zinc-blende beryllium selenide (F-43m), (001) in-plane biaxial strain of +1% by DFT-PBEsol (remark: without LO-TO splitting) => highest Γ-point phonon frequency 501 cm^-1 [expt.: BeSe (F-43m): highest zone-centre phonon = 501 cm⁻¹ (film, Raman scattering)]
Na2BaSrAs2 (P-4m2) by DFT-PBEsol => harmonic mean of the directional hole effective masses 1.061 m_e, GH 13.72 GPa, aggregate Young's modulus Y (VRH) 35.66 GPa, elastic stiffness coefficient c11 48.13 GPa, elastic stiffness coefficient c12 24.71 GPa
AgPbSeF (P4/nmm) by DFT-HSE06 => calculated VBM–CBM gap 2.0 eV
V2IrCu (P4/mmm) by DFT-r2SCAN => basal-plane resistivity scaling figure of merit (ρ0λ) 4.792 10⁻¹⁶ Ω m², ρ0λ along c 10.68 10⁻¹⁶ Ω m²
SnHfS2Se2 (P3m1) by rVV10 => ΔHf -0.9 eV/atom
ScIn2GaN4 (C2/m) by DFT-r2SCAN => calculated VBM–CBM gap 1.3 eV
Na4H4TeS3 (P1) by DFT (LDA) => harmonic mean of the directional hole effective masses 0.998 m_e
Sc2S3 (R-3c) by RS-DDH => calculated min. direct gap 2.761 eV [expt.: Sc2S3 (Fddd): band gap = 2.78 eV]
HfNi4Ga (Cmmm) by BEEF-vdW => volume per atom 13 Å³ per atom
HfPd5 (Cmmm) by DFT-r2SCAN (remark: without LO-TO splitting) => highest Γ-point phonon frequency 201 cm^-1
Zn3CuO4 (Pm-3m) by HSE06+D3(BJ) => transverse elastic wave velocity in the polycrystal 2.967 km s⁻¹, Debye temperature derived from elastic moduli 471.8 K
C15 TaV2 (Fd-3m), -3% uniaxial strain along [110] by DFT-r2SCAN (remark: without LO-TO splitting) => highest Γ-point phonon frequency 364 cm^-1
nickel digermanide (Pnnm) by DFT-PBEsol => ΔHf -0.2 eV/atom
Mo2IrNi (Cmmm) by DFT-HSE06 (remark: doubtful: it includes the strain energy of another functional's geometry) => ΔHf -0.1 eV/atom
Si3Ge2Sn (I-4m2) by DFT (LDA) (remark: doubtful: it includes the strain energy of another functional's geometry) => ΔHf 0.1 eV/atom
Hf2Pd (I4/mmm) by DFT-r2SCAN (remark: without LO-TO splitting) => highest Γ-point phonon frequency 174 cm^-1
CdZnSi2Sb3P (P1) by DFT-HSE06 => mean nearest-neighbour (NN) distance of antimony for a coordination number of 4 2.656 Å
K2CdGeCl6 (R3) by DFT-HSE06 => calculated min. direct gap 3.774 eV
Na3TaSe4 (I-42m) by DFT-r2SCAN (remark: doubtful) => harmonic mean of the directional hole effective masses 3.622 m_e
La3CuSnSe7 (P6_3), -3% uniaxial strain parallel to [11-20] by r²SCAN+rVV10 => volume per atom 26 Å³ per atom
Rb2CsKAg4S4 (C2/m), (100) in-plane biaxial strain of +2% by DFT-HSE06 => volume per atom 28 Å³ per atom
Zr3In (Pmmm) by optB86b-vdW => calculated VBM–CBM gap 0.0 eV
Zr2RuN3 (P-3m1) by DFT-r2SCAN => theoretical density 8.087 g/cm³, mean NN distance 2.215 Å, lattice parameter a 3.279 Å, lattice constant c 7.178 Å, ⟨d⟩ from the Ru site to its 6 NNs 2.156 Å
AuGaS2 (R-3m) by DFT (LDA) => bulk modulus K 90 GPa